{"formula": "trigonal CoPd", "sg": "P3m1", "case": "magnetic ordering: ferromagnetic", "xc": "WC", "net moment [μB/atom]": 1.05, "expt.": "CoPd (alloy, Fm-3m): saturation moment per atom 1.165 μB (magnetic induction)"}